With G₀W₀@r2SCAN, we obtain for LiGe3AsTe5 (R3m) a computed band gap by G0W0 of 0.85 eV. Calculations on Ni7Ca3B2 (R-3m) with r²SCAN yield a shear modulus of 59 GPa and a Young's modulus of 151 GPa. With r²SCAN, we obtain for the (010) face of MgAg2SiS4 (Pmn21) a surface energy of 0.24 J/m². With r²SCAN, we obtain for a neutral vacancy on the Mn sublattice in Mn2CaGe2 (I4/mmm) (Mn-rich growth conditions) a formation energy of 1.43 eV. Calculations on Hf2GdN3 (P-3m1) with r²SCAN yield a density of 12.19 g/cm³, an energy above competing phases of 12 meV/atom, a cohesive energy of 7.08 eV/atom and a states at Fermi level of 0.25 per eV per atom. With r2SCAN+rVV10, we obtain for ZrAgCsTe3 (P21/m) a volume of 34.1 Å³ per atom. With r2SCANh, we obtain for Ti8La7SrSb8O48 (C2) a volume of 13.6 Å³ per atom. With r2SCANh, we obtain for Au2BaSiSe4 (C2221) a net magnetic moment of 0.00 μB per atom. With r2SCAN+rVV10, we obtain for ScInS3 (C2/m) a shear modulus of 36 GPa and a Young's modulus of 91 GPa. Calculations on interstitial Zn in diamond-cubic Ge (Fd-3m) with the study of a defect (r2SCAN, against HSE06's band edges) yield a defect's formation energy in mid-gap, under the growth that favours it of 2.69 eV and an interstitial's formation energy in mid-gap, from its element of 2.69 eV. With HSE06, we obtain for LiN3 (C2/m) a computed least direct gap of 5.51 eV. With the study of a molecule's splitting in DFT (r2SCAN, on a path from the gas that only a learned potential relaxed), we obtain for the (112) face of Pd4Ca3P4 (Pmmm) (remark: on (112)) a barrier to splitting gaseous H2S in r2SCAN of 0.00 eV. Calculations on the (10-11) face of Ta12SnCa7O38 (R3) with r²SCAN yield a surface energy of 0.95 J/m². Calculations on Pd5Co3 (P4/mmm) with r2SCAN+rVV10 yield a net magnetic moment of 0.98 μB per atom. With r2SCAN+U, we obtain for V4Ti2O9 (P-3c1) (element: O, face: (0 1 2)) an energy of a vacancy of O in a face of 5.49 eV. With PBEsol, we obtain for the (21-30) face of Ga3CuTa2 (P63/mmc) a work function of 4.37 eV. With DD-r2SCANH with spin-orbit coupling, we obtain for GaLaOSe2 (Pca21) a computed band gap of 2.84 eV. Calculations on AlFe6Ge (P4/mmm) (elements: metals) with r²SCAN yield an energy of the cheapest swap of two unlike atoms of -0.07 eV. With HSE06, we obtain for Zn2CaAs2 (P-3m1) a computed band gap of 1.23 eV. With r2SCAN+rVV10, we obtain for ordered Mg0.25Zn0.75Te (I-42m) a binding energy of a hydrogen-like donor of 22.1 meV, an orbital radius of a hydrogen-like donor of 34.2 Å and a static permittivity that screens a point charge of 9.5. Calculations on PtZn4Cd11Te16 (I-42m) with r2SCAN+rVV10 yield a volume of 32.2 Å³ per atom. Calculations on BiGd3O3 (C2/m) with r2SCAN+rVV10 yield a shear modulus of 45 GPa and a Young's modulus of 117 GPa. With r2SCAN+rVV10, we obtain for SnGaAgSe4 (I-4) a shear modulus of 16 GPa and a Young's modulus of 41 GPa. Calculations on BeCd4S5 (I-4) with r2SCAN+rVV10 yield a net magnetic moment of 0.00 μB per atom. In the lab, Y1.5In0.5O3 (alloy, Ia-3) shows a band gap of 4.7 eV (film, UV-vis transmission). Calculations on InY3O6 (R-3) with r2SCANh yield a computed least direct gap of 5.26 eV, a density of 5.51 g/cm³ and an energy above competing phases of 8 meV/atom. Calculations on the (110) face of NbHfN2 (P4/mmm) with r2SCAN+rVV10 yield a work function of 2.69 eV. With HSE06, we obtain for HfCaN2 (R-3m) a complexity factor of the electrons in HSE06 of 4.4, an electron mass in HSE06, in the lightest direction of 0.30 mₑ, an electron mass in HSE06, in the heaviest direction of 0.32 mₑ, an assured complexity factor of the electrons in HSE06 of 4.4, an assured density-of-states mass of the electrons in HSE06 of 0.83 mₑ and a least vertical distance from the electrons' band to the next, near its edge, in HSE06, up to 5 eV of 4.96 eV. With r²SCAN, we obtain for NiGa7B8F32 (P1) a formation energy of -2.58 eV per atom. Calculations on Nb5Ge (Cmmm) with r²SCAN yield a formation energy of -0.19 eV per atom. Calculations on Bi2Sb2Te3Se3 (R3m) with r2SCAN+D4 yield a net magnetic moment of 0.00 μB per atom. Calculations on the (100) face of BeHg2Te3 (Cmc21) with r²SCAN (remark: on (100), next to Hg and Te) yield a barrier to splitting gaseous H2 in r2SCAN of 1.472 eV, an energy of H2's fragments side by side in r2SCAN of 1.13 eV and a transition-state energy for splitting H2 in r2SCAN of 1.47 eV. With the study of adsorption in HSE06+D4 (starting from r2SCAN's structures), we obtain for the (021) face of In3Pd4Sr2 (Cmce) an adsorption energy of H by HSE06+D4 of -0.63 eV, an adsorption energy of S by HSE06+D4 of -2.40 eV and an adsorption energy of H less that of S by HSE06+D4 of 1.77 eV.